rutile-type ZrO2 [P42/mnm] / PET-MAD-S 1.6 (machine-learned potential) / volume 12.9 Å³/atom; vs experimental value: ZrO2 (P21/c): volume 11.73 Å³/atom (298 K, diffraction)
BaSnN2 [I-42d] / DFT-HSE06 / volume 18.4 Å³/atom
intermetallic NiCu3In2 [P-3m1], ε_biax = +1.2% in the (10-10) plane / BLYP / volume 16.0 Å³/atom
intermetallic MgHfZn [P4/nmm] / r²SCAN+SOC / volume 19.1 Å³/atom
cesium lithium sulfide CsLiS [R-3m] / PET-OMAD-S (machine-learned potential) / volume 31.2 Å³/atom
potassium rubidium oxide KRbO [P4/nmm] / DFT-r2SCAN / volume 23.7 Å³/atom
copper oxide CuO [P42/mmc], ε_biax = +4.5% in the (100) plane / vdW-DF3-opt2 / volume 11.4 Å³/atom; vs experimental value: unstrained CuO (C2/c): volume 10.11 Å³/atom (diffraction)
gold indium aluminum telluride AuIn4AlTe8 [P-42m] / DFT-r2SCAN / volume 35.0 Å³/atom
In3GaSe2S2 [R3m], at 3 GPa / r²SCAN+rVV10 / volume 24.6 Å³/atom
PbSiO3 [Pm-3m], -3% biaxial strain in the (001) plane / BLYP / volume 10.9 Å³/atom; vs experimental value: unstrained PbSiO3 (P2/c): volume 14.93 Å³/atom (diffraction)
SiGe [Pmma], at 3 GPa / DFT-PBEsol / volume 20.6 Å³/atom
copper hafnium arsenide Cu2HfAs2 [P-3m1] / PET-OMat-S (machine-learned potential) / volume 17.2 Å³/atom